{"formula": "CuCo2", "sg": "C2/m", "xc": "PBE", "net spin moment [μ_B/atom]": 1.05}
{"formula": "ordered MgTe0.25Se0.25S0.5", "sg": "Cm", "xc": "HSE06", "calculated minimum direct energy gap [eV]": 2.891}
{"formula": "ErRh3C", "sg": "Pm-3m", "xc": "r2SCAN", "lowest zone-center optical phonon frequency (negative if imaginary) [cm-1]": 107.7}
{"formula": "MgCl2", "sg": "Pnnm", "measured": "MgCl2 (P-3m1): volume = 22.68 Å³/atom (diffraction)", "xc": "LDA", "V/N [Å3/atom]": 20.5}
{"formula": "PdPtNi2", "sg": "P2/m", "case": "cell parameters taken from CoPtNi2", "xc": "PBEsol", "calculated band gap [eV]": 0.00}
{"formula": "Co3Fe", "sg": "Pm-3m", "xc": "MACE-MPA-0 (machine-learned potential)", "lowest zone-center optical phonon frequency (negative if imaginary) [cm-1]": 138.0}
{"formula": "AuLi7O4", "sg": "R-3m", "case": "at 16 GPa", "xc": "PBE", "a-axis lattice constant [angstrom]": 5.723, "c-axis length [angstrom]": 13.26, "D_calc [g/cm^3]": 4.100, "⟨d_NN⟩ [angstrom]": 1.714, "shortest bond length from Au to its first coordination sphere [angstrom]": 2.001, "first-shell Au bond distance (max.) [angstrom]": 2.001}
{"formula": "ordered MnPS1.5Se1.5", "sg": "R3", "xc": "LDA", "remark": "doubtful: it includes the strain energy of another functional's geometry", "formation energy [eV atom⁻¹]": -0.21}
{"formula": "TaSiC2", "sg": "P63mc", "case": "P = 9 GPa", "xc": "PBE", "V/N [Å3/atom]": 11.9}
{"formula": "Ge3CoP3", "sg": "P21", "xc": "PBE", "net spin moment [μ_B/atom]": 0.00}
{"formula": "rock-salt NaF", "case": "uniaxial [110] strain of +1%", "xc": "MACE-MPA-0 (machine-learned potential)", "lowest zone-center optical phonon frequency (negative if imaginary) [cm-1]": 196.1}
{"formula": "TiSn2S3Se3", "case": "sheet, uniaxial Δa/a_0 = -0.5%, with a the shortest lattice vector", "xc": "WC", "remark": "doubtful", "electron work function [eV]": 5.93}
{"formula": "Sr2ZrPbO6", "sg": "P4/mmm", "case": "cell parameters taken from Ba2ZrPbO6", "xc": "MACE-MPA-0 (machine-learned potential)", "stiffness matrix element C44 [GPa]": 54.07, "ν (Hill average)": 0.256, "polycrystalline longitudinal elastic wave velocity v_l [km s⁻¹]": 5.624, "v_t (polycrystal) [km s⁻¹]": 3.222, "θ_D^el [K]": 423.7}
{"formula": "TaNbO5", "sg": "Pmm2", "case": "+1% biaxial strain parallel to (100)", "xc": "PBE", "elastic strain energy [meV per atom]": 2.190, "average in-plane stress (tensile positive) [GPa]": 2.649}
{"formula": "NiSi", "sg": "Pm-3m", "case": "on the lattice of NiGa", "xc": "PBE+SOC", "net spin moment [μ_B/atom]": 0.00}
{"formula": "GeSi3O8", "sg": "C2/m", "case": "+1% biaxial strain in the (001) plane, other dimensions held", "xc": "rigid-ion Morse (force field)", "elastic strain energy [meV per atom]": 3.929, "average in-plane stress (tensile positive) [GPa]": 7.176}
{"formula": "ordered GaTe0.25Se0.75", "sg": "P2/m", "case": "+4.5% biaxial strain parallel to (001)", "xc": "r2SCAN+D3(BJ)", "first-shell Te bond distance (max.) [angstrom]": 2.687, "strain perpendicular to the (001) plane [%]": -2.477}
{"formula": "NbWS4", "sg": "P-6m2", "case": "+0.5% biaxial strain parallel to (0001)", "xc": "PBE+D3(BJ)", "average DOS within approximately ±0.2 eV of the Fermi level [states/eV per atom]": 0.428, "elastic strain energy [meV per atom]": 0.622, "average in-plane stress (tensile positive) [GPa]": 1.344}
{"formula": "MnFePd6", "sg": "Fm-3m", "case": "+1.5% biaxial strain parallel to (001)", "xc": "r2SCAN", "net spin moment [μ_B/atom]": 1.17}
{"formula": "InAlO3", "sg": "Imma", "case": "+2% biaxial strain in the (010) plane", "xc": "PBE", "first-shell O bond distance (max.) [angstrom]": 2.092, "strain perpendicular to the (010) plane [%]": -1.462}
{"formula": "FeCo3S8", "sg": "R-3", "case": "+1% biaxial strain in the (0001) plane", "xc": "PBE", "net spin moment [μ_B/atom]": 0.25}
{"formula": "NaInClBr", "sg": "P4mm", "xc": "PBEsol", "calculated band gap [eV]": 2.04}
{"formula": "Ga5AlN6", "sg": "P3m1", "case": "-3.6% biaxial strain parallel to (10-10)", "xc": "r2SCAN", "lowest zone-center optical phonon frequency (negative if imaginary) [cm-1]": 78.55, "average ε_∞": 5.052, "direction-averaged n(0)": 2.248}
{"formula": "ordered ZnCl1.5Br0.5", "sg": "P-6m2", "xc": "PBEsol+D3(BJ)", "formation energy [eV atom⁻¹]": -0.88}